{"formula": "Al3In2N8Sc3", "sg": "C2/m, no. 12", "case": "under +3.38% shear between [100] and [010]", "xc": "PBEsol", "remark": "doubtful: the differences between the cells may be largely numerical noise or rounding", "reciprocal of the direction-averaged inverse hole effective mass [mₑ]": 0.504}
{"formula": "high-temperature clinoenstatite (magnesium metasilicate)", "sg": "C2/c, no. 15", "experimental value": "MgSiO3 (Pbca): volume = 10.42 Å³/atom (diffraction)", "xc": "PET-MAD-S 1.6 (machine-learned potential)", "average volume per atom [Å³ per atom]": 10.8}
{"formula": "manganese aluminum", "sg": "Pm-3m, no. 221", "xc": "PBEsol", "average volume per atom [Å³ per atom]": 12.4}
{"formula": "Pt2GeSi", "sg": "Pmma", "case": "-1.5% biaxial strain in the (001) plane", "xc": "PBE", "distance from Ge to its farthest first-shell neighbor [Å]": 2.593, "out-of-plane strain normal to (001) [%]": 1.222}
{"formula": "rock-salt ScS", "sg": "Fm-3m", "case": "+4.5% biaxial strain in the (111) plane, other dimensions held", "xc": "PBE", "average distance from each atom to its closest neighbor [Å]": 2.690, "shortest Sc–neighbor distance in the first coordination shell [Å]": 2.690, "distance from Sc to its farthest first-shell neighbor [Å]": 2.690}
{"formula": "LaBi2O4Cl", "sg": "P4/mmm", "xc": "PBEsol", "reciprocal of the direction-averaged inverse hole effective mass [mₑ]": 0.996}
{"formula": "CuLi6Zn", "sg": "P-6m2, no. 187", "xc": "LDA", "enthalpy of formation [eV atom⁻¹]": 0.01}
{"formula": "B2 MgAu", "sg": "Pm-3m", "xc": "AM05", "enthalpy of formation [eV atom⁻¹]": -0.59}
{"formula": "GaO3Sc", "sg": "P63/mmc, no. 194", "xc": "PBE", "calculated band gap Eg [eV]": 2.91}
{"formula": "Br3ClNa4", "sg": "Pm-3m, no. 221", "case": "(001) biaxial strain, ε = -1%", "xc": "MACE-MPA-0 (machine-learned potential)", "strain energy [meV/atom]": 0.792, "average in-plane stress (σxx + σyy)/2 (tensile > 0) [GPa]": -0.493}
{"formula": "AlAs3Ga2", "sg": "P3m1, no. 156", "case": "(0001) biaxial strain, ε = +3%", "xc": "PET-OMAD-S+D3(BJ) (machine-learned potential)", "strain energy [meV/atom]": 18.07, "average in-plane stress (σxx + σyy)/2 (tensile > 0) [GPa]": 4.169}
{"formula": "CHf5N5Zr", "sg": "Cm, no. 8", "case": "uniaxial [001] strain of -1.6%", "xc": "PBEsol", "mean density of states in a window of roughly ±0.4 eV centred on EF [states/eV per atom]": 0.277, "strain energy [meV/atom]": 3.596, "axial stress under uniaxial loading (tensile positive) [GPa]": -6.406}
{"formula": "Li2Y", "sg": "Fd-3m", "xc": "PBEsol", "average volume per atom [Å³ per atom]": 23.1}
{"formula": "C3Ge2Sn", "sg": "Imm2, no. 44", "case": "using the SnSi2C3 cell parameters", "xc": "PBE0", "calculated band gap Eg [eV]": 2.75}
{"formula": "CuP2Sn", "sg": "I-42d, no. 122", "xc": "optB86b-vdW", "remark": "doubtful: it includes the strain energy of another functional's geometry", "enthalpy of formation [eV atom⁻¹]": 0.00}
{"formula": "NbNi9Al2", "sg": "P4/mmm", "case": "+1.5% uniaxial strain along [100]", "xc": "optB88-vdW", "remark": "doubtful", "mean density of states in a window of roughly ±0.4 eV centred on EF [states/eV per atom]": 0.534}
{"formula": "titania (anatase)", "experimental value": "smallest direct gap = 3.5 eV (anatase)", "xc": "HSE06", "calculated minimum direct energy gap [eV]": 3.832}
{"formula": "IrNiSi2", "sg": "Pmn21", "xc": "RPBE", "calculated band gap Eg [eV]": 0.00}
{"formula": "Pb3Ge13", "sg": "P3m1", "case": "+0.75% shear strain between [1-100] and [0001]", "xc": "LAK", "remark": "doubtful: it includes the strain energy of another functional's geometry", "strain energy [meV/atom]": 0.137}
{"formula": "GeInSbTe4", "case": "two-dimensional (2D) nanosheet, using the GeBiSbTe4 cell parameters", "xc": "PBEsol", "remark": "doubtful: the gap is so narrow that the bands may be crossed or inverted", "calculated band gap Eg [eV]": 0.12}
{"formula": "CdHgSSe", "sg": "R3m", "case": "-0.5% uniaxial strain along [0001]", "xc": "PBE", "average volume per atom [Å³ per atom]": 28.3}
{"formula": "Ba2O9Sn3Sr", "sg": "P4/mmm, no. 123", "xc": "r2SCAN", "average volume per atom [Å³ per atom]": 13.9}
{"formula": "L21 Co2MnTi", "xc": "LDA", "total magnetic moment per atom [μB per atom]": 1.22}
{"formula": "N5Sc4Y", "sg": "Immm, no. 71", "case": "(001) biaxial strain, ε = -1.5%", "xc": "PET-OMat-S (machine-learned potential)", "strain energy [meV/atom]": 7.393, "average in-plane stress (σxx + σyy)/2 (tensile > 0) [GPa]": -6.637}
{"formula": "L12 NbRu3", "sg": "Pm-3m", "case": "at 7.5 GPa", "xc": "PBEsol", "average volume per atom [Å³ per atom]": 13.9}
{"formula": "MoTe4W", "case": "two-dimensional (2D) nanosheet", "xc": "PBEsol", "mean in-plane stiffness (2D Young's modulus) [N/m]": 92.40}
{"formula": "Mn2V", "sg": "P63/mmc, no. 194", "xc": "PBEsol", "average volume per atom [Å³ per atom]": 11.4}
{"formula": "Cu3Au-type Nb3Si", "xc": "PBE", "mean density of states in a window of roughly ±0.2 eV centred on EF [states/eV per atom]": 0.984, "average band velocity magnitude at EF [10⁵ m/s]": 3.018}
{"formula": "AsIn8P7", "sg": "Cm, no. 8", "xc": "r²SCAN+rVV10", "calculated band gap Eg [eV]": 0.87}
{"formula": "Be3La2P4", "sg": "P-6m2", "xc": "PET-OMAD-S (machine-learned potential)", "enthalpy of formation [eV atom⁻¹]": -0.63}
{"formula": "Mn2O7Y2", "sg": "Fd-3m, no. 227", "case": "uniaxial [001] strain of -0.75%", "xc": "PBEsol", "calculated band gap Eg [eV]": 1.09}
{"formula": "CoGeNiSi", "sg": "P21, no. 4", "case": "(010) biaxial strain, ε = -0.5%", "xc": "PBE", "distance from Si to its farthest first-shell neighbor [Å]": 2.871, "out-of-plane strain normal to (010) [%]": 0.514}